DFT results

According to MS0, half-Heusler IrTiAs has a formation energy of -0.93 eV per atom.
According to SOGGA11, LuAlCO in R-3m has a formation energy of -1.66 eV per atom.
According to AM05, In2Cu2NiPdZr2 in #115 has a formation energy of -0.45 eV per atom.
According to vdW-DF2, BaCaRh2Ge2 in P4mm (remark: doubtful: it includes the strain energy of another functional's geometry) has a formation energy of -0.61 eV per atom.
According to vdW-DF3-opt2, In2Sc3YN6 in #10 has a formation energy of -1.32 eV per atom.
At the PET-OMAD-S (machine-learned potential) level, Ti2TaHfN4 in #139 shows a formation energy of -1.74 eV per atom.
At the SCAN+rVV10 level, VSnS3Se in P3m1 shows a formation energy of -0.68 eV per atom.
According to MACE-MPA-0 (machine-learned potential), Sr2ZnO3 in Immm has a formation energy of -2.37 eV per atom.
According to HSE, Fr4BiAsP4 in Fmm2 has a formation energy of -0.37 eV per atom.
At the HSE level, KHI2 in #166 shows a formation energy of -0.85 eV per atom.
According to WC, NiScLiGe in #216 has a formation energy of -0.67 eV per atom.
At the SevenNet-0 (machine-learned potential) level, In2Pd in #140 shows a formation energy of -0.42 eV per atom.
At the r²SCAN level, GdSrO4 in #8 shows a formation energy of -2.51 eV per atom.
In experiments on LaFeO3 (Pnma), the formation enthalpy is -1351 kJ/mol (compiled experimental thermochemistry). According to N12, rhombohedral lanthanum ferrite (remark: doubtful) has a formation energy of -2.37 eV per atom.
According to GGA-PBEsol, TaSi2CGe2 in #44 has a formation energy of 0.27 eV per atom.
According to TPSS, AuSbSe2 in #166 (remark: doubtful: it includes the strain energy of another functional's geometry) has a formation energy of -0.03 eV per atom.